First-principles data

We ran SevenNet-l3i5 (machine-learned potential) on PtCo (space group I4₁/amd, No. 141) and found that its elastic stiffness c11 is 231.9 GPa, its elastic stiffness c12 is 255.1 GPa, its elastic stiffness c13 is 191.9 GPa, its elastic stiffness c33 is 278.7 GPa and its elastic stiffness c44 is 97.62 GPa.
We ran rev-vdW-DF2 on an antimony atom occupying a tin lattice site (Sb_Sn) (site 2 of 2) in Sn₄PbTe₅ (space group C2/m, No. 12) (1/12 substitution) (remark: doubtful: it includes the strain energy of another functional's geometry) and found that its substitutional energy is 1.1 eV.
We ran DFT-PBEsol on Hf2MnFeIr2Al2 (space group P-4m2) and found that its lattice parameter along the a axis is 4.342 Å and its length of lattice vector c is 6.128 Å.
When Pt4Se3S (space group Pm-3m) is calculated with WC, the DOS near E_F (about ±0.4 eV) is 0.516 states/eV per atom.
When neutral interstitial zinc (Znᵢ) in Al₂Zn₃Te₆ (space group R3, No. 146) (periodic cell with 33 atoms) is calculated with DFT-HSE06, the calculated max. energy gap near E_F is 1.438 eV and the calculated energy separation between the highest filled and lowest empty states is 1.438 eV.
We ran MACE-MPA-0 (machine-learned potential) on HgMgO₂ (space group C2/c, No. 15) and found that its bulk modulus K is 91 GPa.
When the neutral gallium vacancy (V_Ga) (site 3 of 6) in Ga₆InP₅As₂ (space group R3m, No. 160) (periodic cell with 42 atoms) is calculated with DFT-PBEsol (remark: doubtful: the moment doesn't fit the electron count, so bands are partly filled on this k-mesh), the total spin moment per cell is 0.625 μ_B and the max. atomic spin moment m_s is 0.047 μ_B.
When the (11-20) surface plane of Zn₂Au₂YMg (space group P-3m1, No. 164) (6.7 Å thin film) is calculated with DFT-HSE06, the calculated band gap is 0.0 eV.
We ran PET-MAD-S 1.6 (machine-learned potential) on MoTiHf₂Si₂ (space group P2₁/m, No. 11) and found that its Hill-averaged shear modulus G_H is 92.05 GPa, its Young's modulus (Voigt–Reuss–Hill average) is 227.6 GPa, its Voigt-Reuss-Hill Poisson ratio ν_VRH is 0.236, its longitudinal sound velocity v_l (polycrystalline) is 5.385 km/s, its transverse elastic wave velocity in the polycrystal is 3.166 km/s and its elastic-constant Debye temperature T_D is 408.0 K.
When the neutral gallium vacancy (V_Ga) in Ga₂InTe₄ (space group I-4, No. 82) (periodic cell with 35 atoms) is calculated with HSE12s, the DOS near E_F (about ±0.4 eV) is 0.252 states/eV per atom.
We ran optB88-vdW on the neutral ruthenium vacancy (V_Ru) (site 1 of 2) in Al₉NiRu₂Ti₄ (space group P4mm, No. 99) (32-atom simulation cell, with respect to the elemental phases) (remark: doubtful: it includes the strain energy of another functional's geometry) and found that its formation energy is 1.5 eV.
We ran r²SCAN+D4 on the (100) surface of SrZn2Al5 (space group Immm) (10.4 Å film) and found that its WF is 3.8 eV.
We ran DFT-PBEsol on Al substituting for Ga (9-fold site) in CaNiGa6 (space group P4/mmm) (1 in 24) and found that its substitutional energy is -0.1 eV.
We ran DFT-HSE06 on the (100) surface plane of CoLaSr (space group Cmcm, No. 63) (7.8 Å thin film) (remark: doubtful: it includes the strain energy of another functional's geometry) and found that its surface formation energy is 0.3 J/m2.
When TaMo₂TiS₈ (space group P-6m2, No. 187) is calculated with EV93, the DOS near E_F (about ±0.4 eV) is 0.313 states/eV per atom.
When the (110) surface of La3AuS6 (space group P-1) (3.6 Å film) is calculated with PBEsol+D3, the electron affinity (EA) is 4.3 eV.
When the (010) surface plane of VLiRb₂S₄ (space group Fddd, No. 70) (13.0 Å thin film) is calculated with DFT-HSE06, the ionization potential (IP) is 5.6 eV.
When a vanadium atom occupying a niobium lattice site in wolframite-type scandium orthoniobate (space group P2/c, No. 13) (1/8 substitution) is calculated with DFT-HSE06, the calculated max. energy gap near E_F is 4.161 eV and the calculated energy separation between the highest filled and lowest empty states is 4.161 eV. In the lab, undoped ScNbO4 (monoclinic wolframite-type, P2/c) shows a band gap of 4.8 eV (powder, UV-vis diffuse reflectance).
We ran r²SCAN+SOC on the (110) surface of Li4UO5 (space group I4/m) (18.9 Å film) and found that its electron affinity (EA) is 3.4 eV.
We ran HISS on the (010) surface plane of Zn₃HgSTe₃ (space group Amm2, No. 38) (12.7 Å thin film) and found that its electron affinity (EA) is 4.6 eV.
We ran DFT-PBEsol on the neutral manganese vacancy (V_Mn) in SnMnNa₂O₄ (space group P2/m, No. 10) (periodic cell with 32 atoms) and found that its DOS near E_F (about ±0.4 eV) is 0.086 states/eV per atom, its spin polarization near the Fermi level is 63.83 %, its total spin moment per cell is 12.79 μ_B and its max. atomic spin moment m_s is 4.051 μ_B.
When a hafnium atom occupying a tantalum lattice site (Hf_Ta) in tantalum monophosphide (TaP) (space group I4₁md, No. 109) (1/18 substitution) is calculated with DFT-PBEsol, the substitutional energy is -0.4 eV.
We ran DFT-PBEsol on a neutral V-on-I antisite (next to 1 Cd and 2 V) in a sheet of VCdI4 (36-atom cell) (remark: doubtful) and found that its total spin moment per cell is 16 μ_B and its max. atomic spin moment m_s is 2.661 μ_B.
When a silicon atom occupying an aluminum lattice site (Si_Al) in Al₂TaSr₃O₉ (space group P-3m1, No. 164) (1/6 substitution) is calculated with MACE-MPA-0 (machine-learned potential), the substitutional energy is -1.3 eV.